DFT results

| formula | space group | case | functional | remark | result | observed |
|---|---|---|---|---|---|---|
| VGe | P2_13, no. 198 | (001) surface plane, 9.6 Å thin film | GGA-PBEsol | - | electron work function 4.24 eV | - |
| ZrMoSi | Pnma, no. 62 | (010) surface plane, 3.5 Å thin film | GGA-PBEsol | - | electron work function 3.85 eV | - |
| Zr2Ta4C5Si | Pm, no. 6 | point defect Vac(C)^0 (site 4 of 5), periodic cell with 24 atoms | GGA-PBEsol | - | density of electronic states g(E) within roughly 0.4 eV on either side of the Fermi level 0.349 states/eV per atom | - |
| AlB2-type HfB2 | P6/mmm, no. 191 | point defect Pd(Hf), substitution level 1/8 | HSE | - | density of electronic states g(E) within roughly 0.4 eV on either side of the Fermi level 0.125 states/eV per atom | - |
| FeCo5 | P-62m, no. 189 | (10-10) surface plane, 14.8 Å thin film | GGA-PBEsol | - | surface energy per unit area 2.85 J m⁻² | - |
| Hf3TaS2Se6 | P2/m, no. 10 | - | r²SCAN+rVV10 | - | density of electronic states g(E) within roughly 0.4 eV on either side of the Fermi level 0.285 states/eV per atom | - |
| BaNi4O8 | R-3m, no. 166 | point defect Mg(Ni) (site 2 of 2), substitution level 1/8 | r²SCAN | doubtful: the cells may differ in a second way, such as a distortion that only some of them made, so their differences needn't come from the stated change | highest spin magnetic moment among all atomic sites 0.847 Bohr magnetons | - |
| rock-salt CdSe | - | - | GGA-PBEsol | - | density of electronic states g(E) within roughly 0.4 eV on either side of the Fermi level 0.332 states/eV per atom | - |
| FrLiAg2S2 | C2/m | - | r²SCAN | - | formation enthalpy -0.75 eV per atom | - |
| Hf3ZrO | Pm-3m, no. 221 | point defect S(O), substitution level 1/8 | DFT-LDA | - | density of electronic states g(E) within roughly 0.4 eV on either side of the Fermi level 0.786 states/eV per atom | - |
| HfZrCSb | P-3m1 | (11-20) surface, 8.5 Å film | r²SCAN | - | calculated VBM–CBM gap 0.00 eV | - |
| ZrPdSn | P6_3/mmc, no. 194 | - | r²SCAN+D3(BJ) | - | mean atomic volume 19.0 Å³/atom | ZrPdSn (F-43m): volume 21.05 Å³/atom (diffraction) |
| gamma′-TaCo3 | - | (311) surface plane, 6.5 Å thin film | GGA-PBEsol | - | density of electronic states g(E) within roughly 0.2 eV on either side of the Fermi level 1.065 states/eV per atom; spin polarization around the Fermi energy -59.97 %; highest spin magnetic moment among all atomic sites 1.478 Bohr magnetons | - |
| In2Ga3Al3Sb8 | P1, no. 1 | point defect As(Sb) (site 6 of 8), substitution level 1/16 | r²SCAN | - | substitution energy -0.21 eV | - |
| BaLaAu4 | P6/mmm, no. 191 | (11-20) surface plane, 4.8 Å thin film | SOGGA | - | electron work function 3.94 eV | - |
| Mg3MnO4 | I4/mmm, no. 139 | (100) surface plane, 10.6 Å thin film | HSE | not the ground state | VBM depth below vacuum 3.12 eV | - |
| LaAuInGa2 | Imm2, no. 44 | (100) surface plane, 8.7 Å thin film | r²SCAN+D3(BJ) | - | electron work function 4.00 eV | - |
| CaRhSi | P4/nmm, no. 129 | (100) surface plane, 6.1 Å thin film | HSE | doubtful: it includes the strain energy of another functional's geometry | surface energy per unit area 1.24 J m⁻² | - |
| Zr2Ta2MoC5 | Imm2, no. 44 | point defect Se(C) (site 2 of 5), substitution level 1/15 | HSE12 | - | density of electronic states g(E) within roughly 0.4 eV on either side of the Fermi level 0.228 states/eV per atom | - |
| InSb5Se4Te5 | Cm, no. 8 | - | DFT-LDA | doubtful: the gap is so narrow that the bands may be inverted | CBM effective mass 0.15 m0 | - |
| RhCuSe4 | P2/m | (100) surface, 14.4 Å film | GGA-PBEsol | - | electron work function 5.66 eV | - |
| La2Pd6P | R-3m | (0001) surface, 17.0 Å film | r²SCAN+SOC | - | density of electronic states g(E) within roughly 0.2 eV on either side of the Fermi level 0.454 states/eV per atom | - |
| GaAl4Sb5 | I-4m2, no. 119 | - | HSE | - | mean atomic volume 29.3 Å³/atom | - |
| Pd2InO4 | C2/c | Sn substituting for In, 1 in 4 | OFR2 | doubtful: it includes the strain energy of another functional's geometry | substitution energy -0.55 eV | - |